First-principles data

According to rev-vdW-DF2, Hf3PtS2Se6 in P2/m, #10 (-0.5% uniaxial strain parallel to [010]) has an energy difference ΔE with respect to the unstrained lattice of 0.254 meV per atom and a uniaxial stress (tension positive) of -0.640 GPa.

According to DFT (r2SCAN), MnNbNi2 in I4/mmm, #139 has a density of electronic states g(E) within roughly 0.2 eV on either side of the Fermi level of 0.652 states/eV per atom, a mean carrier speed at the Fermi energy of 3.853 10⁵ m/s, a DOS spin polarization near E_F of -52.31 %, a Hill shear modulus of 75.77 GPa, a Hill-averaged Young's modulus of 198.7 GPa and an elastic stiffness c11 of 215.9 GPa.

At the DFT-PBEsol level, Rb2TlCl5 in I4mm shows a volume per atom of 33.1 Å³/atom.

At the DFT-PBEsol level, Ti2Co3Zn in R-3m (remark: doubtful) shows a unit cell dimension c of 11.27 Å.

According to hybrid DFT (HSE06), palmierite-type Ba3Nb2O8 in R-3m, #166 (at 1.5 gigapascals) has a volume change of -2.098 %.

At the DFT-PBEsol level, Li2MgSnTe4 in I-4, #82 shows a volume per atom of 32.2 Å³/atom.

According to SevenNet-0 (machine-learned potential), CsLaSeTe in R3m, #160 has a lowest optical phonon frequency at Γ (imaginary shown as negative) of 45.27 cm-1.

In experiments on unstrained CH3N3O2S (P-1), the volume is 11.45 Å³/atom (120 K, diffraction). According to HSE06+D3, CH3N3O2S in P-1 (+2% uniaxial strain along [001]) has a volume per atom of 11.5 Å³/atom.

According to BEEF-vdW, Cu4PbS4Se2Sn in Cm, #8 has a theoretical bandgap of 0.00 eV.

According to hybrid DFT (HSE06), Co2Ni3Pd2 in Cm, #8 ([010]–[100] shear strain: +4.5%) (remark: doubtful: the cells may be in different spin or electronic states, so their differences needn't come from the stated change) has a density of electronic states g(E) within roughly 0.2 eV on either side of the Fermi level of 0.309 states/eV per atom, a DOS spin polarization near E_F of -31.93 % and a largest single-site spin moment (m_max) of 2.308 Bohr magnetons.

According to DFT-PBEsol, B2Nb3 in P4/mbm, #127 has a density of electronic states g(E) within roughly 0.2 eV on either side of the Fermi level of 0.291 states/eV per atom.

At the DFT (r2SCAN) level, InTe-I (+2.4% uniaxial strain parallel to [001]) shows a strong-absorption onset (α = 10 μm⁻¹) of 1.852 eV, a reflectance at 589 nm of 41.29 %, a real refractive index (589 nm) of 4.494, an extinction coefficient at 589 nm of 0.661, a real refractive index (193 nm) of 1.028 and an extinction coefficient at 193 nm of 2.125.